First-principles data

| Compound | Symmetry | Case | Method | Remark | Result | expt. |
|---|---|---|---|---|---|---|
| H1 Na1 Te1 Zn1 | R-3m, #166 | - | optB86b-vdW | doubtful | average electron effective mass 0.31 m_e | - |
| Cu1 F1 Se1 Sr1 | P4/nmm, #129 | -1% [110] uniaxial strain | r2SCAN meta-GGA | - | strain energy 0.374 meV per atom; uniaxial stress σ (positive in tension) -0.663 GPa | - |
| As5 Ga1 In6 Sb2 | R3m, #160 | - | r2SCAN meta-GGA | - | crystal density 5.538 g/cm3; mean NN distance 2.631 Å; a-axis lattice constant 4.368 Å; c lattice constant 74.97 Å; Sb-site bond length averaged over the 4 nearest neighbours 2.743 Å | - |
| Al2 La1 Si2 | P-3m1, #164 | (0001) in-plane biaxial strain of +2% | HSE06 hybrid DFT | - | mean density of states in a window of roughly ±0.2 eV centred on E<sub>F</sub> 0.315 states/eV per atom; strain energy 7.000 meV per atom; avg. in-plane stress (+ = tension) 2.509 GPa | - |
| CdGa2GeO6 | P-3m1 | - | SevenNet-l3i5+D3(BJ) (machine-learned potential) | - | lowest ω<sub>opt</sub>(Γ) (< 0 if imaginary) 41.14 cm^-1 | - |
| Cu1 Pt1 | Pmma, #51 | - | HSE12 | - | calculated band-gap energy 0.00 eV | - |
| Sr4Au4BiSb3 | P-43m | - | r²SCAN+SOC | - | V/N 29.0 Å3/atom | - |
| P1 Ru1 Se1 | P2<sub>1</sub>/c, #14 | 3 GPa | DFT (PBEsol) | without LO-TO splitting | ω<sub>max</sub>(Γ) 403 cm^-1 | - |
| Ag1 Br2 Cs1 | R-3m, #166 | - | PBEsol+D3(BJ) | - | formation enthalpy -1.18 eV/atom | - |
| Ba1 In1 Mg1 Pt2 | I-4m2, #119 | - | DFT-LDA | - | formation enthalpy -0.75 eV/atom | - |
| ordered Si<sub>0.5</sub>Ge<sub>0.25</sub>Sn<sub>0.25</sub> | Fmm2, #42 | - | r2SCAN meta-GGA | - | maximum distance from Ge to its first-shell neighbors 2.591 Å | - |
| In2BiSbSe4 | P2/m | +1.6% biaxial strain in the (001) plane | DFT-LDA | without LO-TO splitting | ω<sub>max</sub>(Γ) 136 cm^-1 | - |
| ordered Si<sub>0.5</sub>Ge<sub>0.125</sub>Sn<sub>0.375</sub> | Cm, #8 | -2% [100] uniaxial strain | r2SCAN meta-GGA | - | strain energy 3.786 meV per atom; uniaxial stress σ (positive in tension) -2.397 GPa | - |
| zinc rhodium oxide spinel | - | - | PET-MAD-S 1.6 (machine-learned potential) | - | V/N 11.0 Å3/atom | volume = 11.12 Å³/atom (diffraction) |
| WTa3Se4Te4 | P3m1 | - | DFT-LDA | - | formation enthalpy -0.50 eV/atom | - |
| Ag1 S1 Se1 Y1 | P3m1, #156 | (0001) in-plane biaxial strain of -0.5% | MS-B86bl | - | V/N 24.9 Å3/atom | - |